Computed values

Q: What does DFT-HSE06 give for BaCmF<sub>5</sub> (space group C2/c)?
A: The calculated direct band gap is 7.24 eV and the calculated fundamental gap including spin–orbit effects is 6.37 eV.

Q: What does r2SCAN+U give for CoNiLa<sub>3</sub>SrO<sub>8</sub> (space group Pm)?
A: The modulus of the nickel nuclear quadrupole coupling e²Qq/h is 13.1 MHz, the highest nuclear quadrupole resonance frequency of nickel is 6.54 MHz, the electric field gradient V<sub>zz</sub> at Co is -14.4 ×10²¹ V/m², the Co-site field-gradient asymmetry parameter is 0.37, the modulus of the cobalt nuclear quadrupole coupling e²Qq/h is 146 MHz and the highest nuclear quadrupole resonance frequency of cobalt is 30.8 MHz.

Q: What does DFT-r2SCAN give for AlZr<sub>2</sub>Si (space group Pmmn)?
A: The worst-axis resistivity scaling figure of merit ρ<sub>0</sub> × λ is 29.5 ×10⁻¹⁶ Ω m².

Task: estimate the r2SCAN+U result for Np<sub>4</sub>KO<sub>12</sub> (space group C2/m).
Answer: average net Bader charge per K atom 0.86 e, average net Bader charge per Np atom 2.87 e and average net Bader charge per O atom -1.03 e

Q: What does DFT-r2SCAN give for ZnAuCa<sub>3</sub> (space group C2/m)?
A: The ⟨V<sub>Bader</sub>⟩(Ca) is 21.0 Å^3, the ⟨V<sub>Bader</sub>⟩(Au) is 45.3 Å^3 and the ⟨V<sub>Bader</sub>⟩(Zn) is 38.2 Å^3.

Q: What does DFT-r2SCAN give for LiCeGe2 (space group Pnma)?
A: The Drude plasma frequency is 1.73 eV, the Fermi velocity v<sub>F</sub> (rms) is 3.03 ×10⁵ m/s, the product of resistivity and mean free path is 53.3 ×10⁻¹⁶ Ω m², the minimum plasma energy ħω_p is 1.33 eV, the largest principal plasma frequency is 2.30 eV and the resistivity scaling figure of merit ρλ for the best axis is 32.4 ×10⁻¹⁶ Ω m².

Q: What does r2SCAN+U+rVV10 give for VRbCl<sub>3</sub> (space group P6<sub>3</sub>/mmc)?
A: The electric field gradient V<sub>zz</sub> at Rb is 1.60 ×10²¹ V/m², the Rb-site field-gradient asymmetry parameter is 0.00, the modulus of the rubidium nuclear quadrupole coupling e²Qq/h is 5.17 MHz, the highest nuclear quadrupole resonance frequency of rubidium is 2.59 MHz, the electric field gradient V<sub>zz</sub> at V is -0.28 ×10²¹ V/m² and the V-site field-gradient asymmetry parameter is 0.01.

Q: What does DFT-r2SCAN give for TbCo4B (space group P6/mmm)?
A: The interband ε<sub>2</sub> at 3 eV is 14 and the interband ε<sub>2</sub> at 5 eV is 6.8.

Q: What does DFT-r2SCAN give for Ga<sub>8</sub>Ir<sub>2</sub>Rh (space group C2/m)?
A: The ⟨V<sub>Bader</sub>⟩(Rh) is 18.4 Å^3, the ⟨V<sub>Bader</sub>⟩(Ir) is 21.5 Å^3 and the ⟨V<sub>Bader</sub>⟩(Ga) is 15.0 Å^3.

Task: estimate the DFT-r2SCAN result for LiBC2O4F2 (space group Cmcm).
Answer: electric field gradient V<sub>zz</sub> at Li -0.036 ×10²¹ V/m², Li-site field-gradient asymmetry parameter 0.41, modulus of the lithium nuclear quadrupole coupling e²Qq/h 0.035 MHz, highest nuclear quadrupole resonance frequency of lithium 0.018 MHz, electric field gradient V<sub>zz</sub> at B 0.48 ×10²¹ V/m² and B-site field-gradient asymmetry parameter 0.06

Task: estimate the DFT-r2SCAN result for Y4FeGa (space group P-1).
Answer: C24 -2.2 GPa, C25 4.1 GPa, C26 0.0 GPa, C34 6.0 GPa, C35 3.5 GPa and C36 -9.3 GPa

Task: estimate the r2SCAN+rVV10 result for Sn<sub>2</sub>SrTe<sub>4</sub> (space group Cmcm).
Answer: average net Bader charge per Sr atom 1.47 e, average net Bader charge per Sn atom 0.74 e and average net Bader charge per Te atom -0.74 e

Q: What does DFT-r2SCAN give for ZrCo2B2 (space group P21/m)?
A: The average volume per atom is 10.3 A^3/atom.

Q: What does r2SCAN+rVV10 give for InAc<sub>2</sub>NaTe<sub>4</sub> (space group P2/m)?
A: The number of electrons in occupied 5s states per In atom is 1.9, the normalized first moment of the occupied In 5s projected density of states about the VBM is -3.31 eV, the number of electrons in occupied 5p states per In atom is 1.1, the number of electrons in occupied 6d states per Ac atom is 1.9, the number of electrons in occupied 5f states per Ac atom is 0.4 and the normalized first moment of the occupied Ac 5f projected density of states about the VBM is -3.23 eV.

Q: What does r2SCAN+rVV10 give for EuBa<sub>2</sub>Cl<sub>7</sub> (space group P2<sub>1</sub>/c)?
A: The G-modulus is 14.8 GPa, the Young's modulus is 38.8 GPa, the Poisson's ratio (μ) is 0.31, the volumetric mass density is 4.02 g/cm^3, the bulk modulus under hydrostatic loading is 32.7 GPa and the A^U is 0.34.

Task: estimate the DFT-r2SCAN result for Zn<sub>4</sub>NiZr<sub>5</sub> (space group P4/mmm) (remark: metallic, and in good metals electrons carry most of the heat).
Answer: B/G 2.73, longitudinal speed of sound 4.92 km s⁻¹, v<sub>t</sub> 2.44 km s⁻¹, average sound speed v<sub>avg</sub> 2.74 km s⁻¹, Debye temp. 312 K and minimal lattice thermal conductivity (k<sub>min</sub>) 0.80 W/mK

Task: estimate the DFT-r2SCAN result for Pt<sub>6</sub>Co<sub>2</sub>V (space group C2/m).
Answer: V 3d partial density of states at the Fermi level per eV per V atom 1.05, Co 3d partial density of states at the Fermi level per eV per Co atom 1.00 and Pt 5d partial density of states at the Fermi level per eV per Pt atom 0.52

Q: What does DFT-r2SCAN give for Cu<sub>4</sub>GeS<sub>4</sub> (space group P2<sub>1</sub>/c)?
A: The effective mass of electrons is 0.19 m_0.

Task: estimate the r2SCAN+rVV10 result for C6H14Ge3N2O6 (space group P21212).
Answer: ⟨V<sub>Bader</sub>⟩(N) 11.4 Å^3, ⟨V<sub>Bader</sub>⟩(H) 5.8 Å^3, ⟨V<sub>Bader</sub>⟩(Ge) 7.2 Å^3, ⟨V<sub>Bader</sub>⟩(C) 7.6 Å^3 and ⟨V<sub>Bader</sub>⟩(O) 15.5 Å^3

Task: estimate the r2SCAN+rVV10 result for (NH4)2HgCl4·H2O (space group Pbam).
Answer: average volume per atom 12.2 A^3/atom
Experimentally, (NH4)2HgCl4·H2O (Pbam) has a volume of 12.91 Å³/atom (299 K, diffraction).

Task: estimate the DFT-r2SCAN result for Ir<sub>2</sub>Ru<sub>3</sub>W<sub>3</sub> (space group Pmmm).
Answer: G-modulus 186 GPa, Young's modulus 472 GPa, Poisson's ratio (μ) 0.27, volumetric mass density 17.7 g/cm^3, bulk modulus under hydrostatic loading 346 GPa and A^U 0.56

Task: estimate the DFT-r2SCAN result for TcHg<sub>2</sub>F<sub>6</sub> (space group P-1).
Answer: ⟨V<sub>Bader</sub>⟩(Hg) 24.3 Å^3, ⟨V<sub>Bader</sub>⟩(Tc) 10.4 Å^3 and ⟨V<sub>Bader</sub>⟩(F) 14.4 Å^3

Q: What does r2SCAN+rVV10 give for OsRb<sub>2</sub>Br<sub>4</sub>Cl<sub>2</sub> (space group C2/m)?
A: The electron effective mass m<sub>n</sub>* (density of states) is 8.1 m_0, the effective density of states in the conduction band at 300 K is 5.8e+20 cm^-3, the energy separation to the next conduction band of the same spin is 0.00 eV, the m<sub>h</sub> is 3.9 m_0, the hole density-of-states effective mass is 8.1 m_0 and the effective density of states in the valence band at 300 K is 5.7e+20 cm^-3.

Q: What does DFT-r2SCAN give for Ga<sub>2</sub>Ir<sub>2</sub>AcLi (space group P-3m1)?
A: The width of the hyperbolic frequency range is 0.00 eV and the average interband ε₂ between 800 and 2500 nm is 34.

Task: estimate the DFT-r2SCAN result for Ga<sub>4</sub>Zn<sub>7</sub>Sr<sub>3</sub> (space group C2/m).
Answer: intensity reflection coefficient at 450 nm 60 %, intensity reflection coefficient at 550 nm 64 %, intensity reflection coefficient at 633 nm 66 % and intensity reflection coefficient at 650 nm 66 %

Q: What does DFT-HSE06 give for Y3Fe4CmO12 (space group Pm)?
A: The calculated direct band gap is 3.64 eV and the calculated fundamental gap including spin–orbit effects is 3.15 eV.

Q: What does DFT-r2SCAN give for GaLaGe<sub>2</sub> (space group P-3m1)?
A: The ⟨V<sub>Bader</sub>⟩(La) is 23.5 Å^3, the ⟨V<sub>Bader</sub>⟩(Ga) is 19.1 Å^3 and the ⟨V<sub>Bader</sub>⟩(Ge) is 25.1 Å^3.

Q: What does r2SCAN+U give for BiCuIrO5 (space group P-1)?
A: The modulus of the copper nuclear quadrupole coupling e²Qq/h is 50.1 MHz and the highest nuclear quadrupole resonance frequency of copper is 25.4 MHz.

Q: What does DFT-r2SCAN give for GaSr<sub>2</sub>Ge (space group P2<sub>1</sub>/m)?
A: The average volume per atom is 29.9 A^3/atom.

Task: estimate the DFT-HSE06 result for Tl<sub>4</sub>RbF<sub>5</sub> (space group I4/m).
Answer: calculated direct band gap 3.77 eV, calculated fundamental gap including spin–orbit effects 3.58 eV and calculated E<sub>g</sub>^dir (with SOC) 3.58 eV

Q: What does DFT-HSE06 give for Ho<sub>4</sub>Si<sub>2</sub>O<sub>7</sub>S<sub>3</sub> (space group I4<sub>1</sub>/amd) (remark: 4f levels left out)?
A: The calculated energy gap is 3.62 eV.

Q: What does DFT-r2SCAN give for Cu<sub>4</sub>Ca<sub>4</sub>Si<sub>3</sub> (space group Cmcm)?
A: The unscreened Drude plasma frequency ħω_p is 2.69 eV, the lowest unscreened intraband plasma energy over electric-field directions is 1.78 eV, the lowest plasmon energy is 13.18 eV, the plasmonic FOM (−Re ε/Im ε) at 633 nm is 0.01, the solar absorptance of an opaque sample is 46 % and the luminous transmittance of a 10 nm thick film is 29 %.